In5GaTe2Se4, sheet by HSE06+D3(BJ) (remark: doubtful) -> E_vac − E_CBM 4.06 eV
K2LaScTe4 in C2/m by MACE-MPA-0+D3(BJ) (machine-learned potential) -> minimum optical phonon frequency ω_min at the Γ point (imaginary modes negative) 59.07 cm^-1
O6Si2Sn in C222, (100)-plane biaxial strain: +1.5% by MACE-MPA-0 (machine-learned potential) -> energy difference ΔE with respect to the unstrained lattice 2.895 meV per atom, average in-plane stress (tensile positive) 1.862 GPa
ordered GeS0.25Se0.25Te0.5 in C2/m by DFT (LDA) -> shortest Se–neighbor distance in the first coordination shell 2.771 Å, longest Se bond length in the first coordination shell 2.775 Å
tetragonal tungsten trioxide in P4/ncc by PBE0@PBE -> computed E_gap 3.01 eV [experiment: WO3 (P21/c): band gap 2.6 eV]
hexagonal lanthanum chloride, (0001)-plane biaxial strain: -2.4% by DFT (LDA) -> average ε∞ 4.048, direction-averaged n(0) 2.012, refractive index difference ne − no 0.082 [experiment: unstrained LaCl3 (P63/m): refractive index 1.9 (at 335 nm, at emission peak wavelength); unstrained LaCl3 (hexagonal, P63/m): electronic permittivity 3.71 (single crystal, in the basal plane, IR reststrahlen reflection fit)]
ordered Zr0.8Hf0.2O2 in R-3m, (0001)-plane biaxial strain: +1% by DFT-PBEsol -> CBM effective mass 0.83 m_0
ordered Mg0.5Zn0.5O in P3m1, (0001)-plane biaxial strain: -4.5% by HSE06@PBE -> computed minimum direct energy gap 3.593 eV [experiment: Mg0.5Zn0.5O (alloy, P63mc): band gap 4.5 eV (film)]
Mo2ReS3Se3, sheet, +0.75% biaxial strain in its plane by DFT-r2SCAN -> mean nearest-neighbor separation 2.435 Å, z_max − z_min of the atomic positions 3.316 Å, shortest Se–neighbor distance in the first coordination shell 2.522 Å, longest Se bond length in the first coordination shell 2.548 Å
Al2S3 (aluminum sulfide) in R-3c, (0001)-plane biaxial strain: -3% by PET-MAD-S 1.6 (machine-learned potential) -> energy difference ΔE with respect to the unstrained lattice 23.26 meV per atom, average in-plane stress (tensile positive) -7.436 GPa
Ge2ScGaTe5 in P3m1 by DFT (LDA) -> DOS within ~0.2 eV of EF 0.361 states/eV per atom
Ag3In4 in I4/mmm, (001)-plane biaxial strain: -1.5% by DFT (LDA) -> average volume per atom 19.6 Å3/atom
ordered Ge0.5Sn0.5Cl2 in C2/m by WC -> computed E_gap 2.26 eV
B1 lead sulfide, initially R3m by DFT (LDA) -> VRH Poisson's ratio 0.274, longitudinal wave speed cL in a polycrystal 3.730 km/s, transverse sound velocity vt of the polycrystalline aggregate 2.083 km/s, Debye temperature from elastic constants 236.2 K [experiment: Poisson's ratio 0.27 (295 K, Voigt-Reuss-Hill average of measured elastic constants), longitudinal speed of sound 4080 m/s (cubic, 298 K), transverse speed of sound 1900 m/s (300 K, ultrasonic pulse-echo), Debye temperature 227 K (cubic, single crystal)]
Fe4HfTa in P6_3mc, (0001)-plane biaxial strain: +1.5% by DFT-PBE (remark: doubtful) -> energy difference ΔE with respect to the unstrained lattice 4.991 meV per atom
Fe5Ni3 in Cmmm by SevenNet-0 (machine-learned potential) -> Voigt–Reuss–Hill shear modulus 45.93 GPa, E_Hill 126.9 GPa, VRH Poisson's ratio 0.382, longitudinal wave speed cL in a polycrystal 5.392 km/s, transverse sound velocity vt of the polycrystalline aggregate 2.358 km/s, Debye temperature from elastic constants 351.8 K